First-principles data

Compound  Symmetry  lab value  Theory  Atomic volume [Å³/atom]
leningradite V₂Cu₃PbO₈Cl₂  -  volume = 14.53 Å³/atom (diffraction)  DFT-r2SCAN  14.4
Zr₃As₂P  P-3m1  -  DFT-r2SCAN  19.7
Sc2ZnS  Cmcm  -  DFT-r2SCAN  18.5
Cs2CaCl4  I4/mmm  -  r2SCAN+rVV10  34.8